PET-OMat-S (machine-learned potential) predicts that CrV₂NbN₄ (Cmmm) has an E_f of -0.83 eV atom⁻¹.
DFT (PBEsol) gives Cd₂Mg₂RbKCs₂Sb₄ (Fmm2) (+1.2% [100] uniaxial strain) an atomic volume of 34.2 Å3/atom.
PET-OMAD-S (machine-learned potential) gives Pb₃Cd₂S₃Se₂ (Imm2) a softest optical mode frequency at q = 0 (negative if unstable) of -38.60 cm⁻¹.
GLLB-SC predicts that GaMgSiN₃ (Cc) (-1% (001) biaxial strain) has a calculated Eg of 5.88 eV.
PBE+U gives SnGdLi (P6₃mc) a unit-cell edge length a of 9.452 Å and a length of lattice vector c of 7.427 Å.
BEEF-vdW predicts that AgLa₄S₇ (C2/m) (remark: doubtful: it includes the strain energy of another functional's geometry) has an E_f of -1.87 eV atom⁻¹.
HSE12s gives C₆H₂Br₂N₂O (P2₁2₁2₁) (pressurized to 4 GPa) a calculated lowest direct bandgap of 2.489 eV and a hole effective mass mh* harmonically averaged over directions of 5.644 m0.
optB88-vdW gives Ni₃CoSi₂ (P-6m2) a DOS within ~0.2 eV of EF of 0.620 states/eV per atom.
DFT (PBEsol) predicts that CoPbCsH₆ (Cm) (remark: doubtful) has a conduction-band effective mass of 0.90 m0.
r2SCAN meta-GGA gives cubic perovskite VBaO₃ a unit-cell edge length a of 3.938 Å, a calculated density of 6.422 g/cm3 and an average nearest-neighbor distance of 2.132 Å. Measurements on it find a = 3.943 Å (295 K, Rietveld analysis of diffraction data).
r2SCAN meta-GGA predicts that NpTe (Fm-3m) has a DOS within ~0.2 eV of EF of 2.470 states/eV per atom, a mean magnitude of the group velocity on the Fermi surface of 1.128 10⁵ m/s, a spin polarization near the Fermi level of 84.89 % and a max. atomic spin moment ms of 4.229 μ_B.
PET-OMAD-S (machine-learned potential) predicts that Pt₅Rh₂ (C2/m) has an atomic volume of 14.6 Å3/atom.
DD-r²SCANH gives CuBS₂ (I-42d) (+1.6% (100) biaxial strain) a calculated lowest direct bandgap of 2.831 eV. In experiments on CuBS2 (I-42d), the optical gap is 3.61 eV (at an unstated temperature, by diffuse reflectance, on a powder).
SOGGA predicts that Ni₂PdFeMn₂ (P3m1) has an atomic volume of 12.0 Å3/atom.
DFT-LDA gives Zn₃Sn₂CaO₆ (P4mm) a DOS within ~0.4 eV of EF of 0.038 states/eV per atom.
r2SCAN meta-GGA gives La6Sn3O2 (I4/mmm) (+2.4% biaxial strain in the (001) plane) a DOS within ~0.4 eV of EF of 0.508 states/eV per atom, a ΔE vs. the undeformed cell of 11.81 meV per atom and a mean in-plane stress σ∥ (positive = tensile) of 2.627 GPa.
r2SCAN meta-GGA predicts that BiPd₈Mg₆As (P2/m) has a calculated density of 8.142 g/cm3, an average nearest-neighbor distance of 2.683 Å, a unit-cell edge length a of 7.869 Å, a cell parameter along the b axis of 4.492 Å, a length of lattice vector c of 7.872 Å and a β (conventional cell) of 110.1 °.
MACE-MPA-0 (machine-learned potential) predicts that MgPb₂Se₃ (Immm) (+1% (001) biaxial strain) has a ΔE vs. the undeformed cell of 1.305 meV per atom and a mean in-plane stress σ∥ (positive = tensile) of 0.761 GPa.
vdW-DF-cx gives Sn₂AuSr (Cmcm) (+2% [100] uniaxial strain) a DOS within ~0.2 eV of EF of 0.345 states/eV per atom.
rVV10 predicts that C₁₀H₈Br₂Fe (P2₁) (pressurized to 3 GPa) has a softest optical mode frequency at q = 0 (negative if unstable) of 44.29 cm⁻¹.
HSE06 hybrid DFT predicts that SnInLaCa (Amm2) has a bulk modulus B0 of 47 GPa.
DFT-LDA predicts that MnBO₃ (R-3c) has a calculated Eg of 0.00 eV.
r²SCAN+D3(BJ) predicts that CH₄N₂Se (Pmc2₁) ([100], [001] shear strain component = +3.6%) has a hole effective mass mh* harmonically averaged over directions of 1.119 m0, a ΔE vs. the undeformed cell of 0.060 meV per atom and a shear stress σs of 0.040 GPa.
HSE06+D3 predicts that WSe₂ (P-6m2) (pressurized to 8 GPa) has a calculated lowest direct bandgap of 2.451 eV and a hole effective mass mh* harmonically averaged over directions of 0.934 m0. In experiments on WSe2 (2H (Bernal-stacked) bilayer, P63/mmc), the hole mass is 0.38 m_e (few layers, 2 layers, scanning SET compressibility). In experiments on WSe2 (P63/mmc) at ambient pressure, the smallest direct gap is 1.62 eV (300 K, piezoreflectance).